Computed values

At the GGA-PBEsol level, alpha-UCdO4 (ε_biax = +4.5% in the (0001) plane, all other strains zero) shows a calculated smallest direct gap of 2.034 eV.

At the GGA-PBEsol level, LuCuO2 (R-3m) (-2.4% uniaxial strain along [1-100]) shows a calculated smallest direct gap of 2.670 eV.

According to HSE06 hybrid DFT, YAgSe2 (R-3m) has a calculated smallest direct gap of 3.015 eV.

According to HSE06+D3(BJ), C3H12GaN (R3m) has a calculated smallest direct gap of 6.984 eV.

At the GGA-PBEsol level, hafnium zirconate (P-4m2) shows a calculated smallest direct gap of 4.322 eV.

At the HSEsol level, Al3BP4 (Amm2) shows a calculated smallest direct gap of 1.699 eV.

At the HLE17 level, C5N4 (R3c) (at a pressure of 1 GPa) shows a calculated smallest direct gap of 6.335 eV.

According to GW (G0W0@r2SCAN), HfZrSi4C6 (Cm) has a calculated smallest direct gap of 0.979 eV.

According to HSE06+D3, Bi2OS2 (P4/nmm) has a calculated smallest direct gap of 1.336 eV. Experiment gives Bi2OS2 (P4/nmm) a band gap of 0.99 eV (tetragonal layered, CeOBiS2 type, powder, diffuse reflectance).

According to HSE06 hybrid DFT, KLiZnO2 (C2/m) (uniaxial ε_[001] = +3.6%, ε⊥ = 0) has a calculated smallest direct gap of 3.800 eV.

At the optB88-vdW level, Y2Si2O7 (Fd-3m) (+0.5% uniaxial strain along [110]) shows a calculated smallest direct gap of 5.043 eV.

According to HSE06 hybrid DFT, AIS (Pna2_1) has a calculated smallest direct gap of 1.649 eV and a median energy of the optical transitions of 6.508 eV. Experiment gives it a band gap of 1.98 eV (300 K, polarized electroreflectance).

According to GGA-PBEsol, CsCaBi (P4/nmm) (at a pressure of 3 GPa) has a calculated smallest direct gap of 1.554 eV.

According to GFN1-xTB (tight binding), anatase (titania) ((001) in-plane biaxial strain of +1%) has a calculated smallest direct gap of 1.750 eV. As measured, unstrained TiO2 (anatase, I41/amd) has a smallest direct gap of 3.98 eV (experiment quoted from earlier work).

According to HSE06 hybrid DFT, MgCd3Se4 (P-4m2) has a calculated smallest direct gap of 1.913 eV.

According to HSE06 hybrid DFT, Sr3Ga3Si2SbO14 (P321) (with the lattice vectors of Ba3Ga3Si2SbO14) has a calculated smallest direct gap of 5.102 eV and a median energy of the optical transitions of 12.06 eV.

At the HSE06 hybrid DFT level, SnGe3Te4 (R-3m) shows a calculated smallest direct gap of 0.251 eV.

At the HSE06 hybrid DFT level, Sc2CuAgTe4 (Ima2) shows a calculated smallest direct gap of 1.145 eV.

At the r2SCAN meta-GGA level, Co2WSi3 (P-4m2) shows a calculated smallest direct gap of 0.630 eV.

According to HSE06+D3(BJ), C9H5F3MoO3 (P1) has a calculated smallest direct gap of 4.199 eV.

At the r2SCANh level, orthorhombic antiperovskite Sr3SiO (shear strain of +2.25% between the [100] and [010] directions) shows a calculated smallest direct gap of 0.976 eV. Experimentally, unstrained Sr3SiO (Pnma) has a band gap of 0.84 eV (powder, diffuse reflectance).

At the GGA-PBEsol level, Cs2SF2Br4 (I4/mmm) shows a calculated smallest direct gap of 1.877 eV.

According to evGW@r2SCAN, Cd3ZnTe4 (P-43m) has a calculated smallest direct gap of 2.010 eV.

According to GW (G0W0@LDA), cubic cesium lead tribromide has a calculated smallest direct gap of 2.645 eV.